First-principles data

compound  symmetry  case  expt.  functional  remark  highest optical phonon frequency at Γ [cm^-1]
TaMo3  Fm-3m  -  -  MACE-MPA-0 (machine-learned potential)  without LO-TO splitting  222
Cu2MgO6W  R3  -  -  r2SCAN meta-GGA  without LO-TO splitting  822
SrSi2-type BaSi2  -  +1% uniaxial strain along [001]  BaSi2 (orthorhombic, Pnma): highest zone-centre phonon = 486 cm⁻¹ (film, Raman microscopy)  r2SCAN meta-GGA  without LO-TO splitting  349
Co2HgPt8Zn  I4/mmm  -  -  MACE-MPA-0 (machine-learned potential)  without LO-TO splitting  207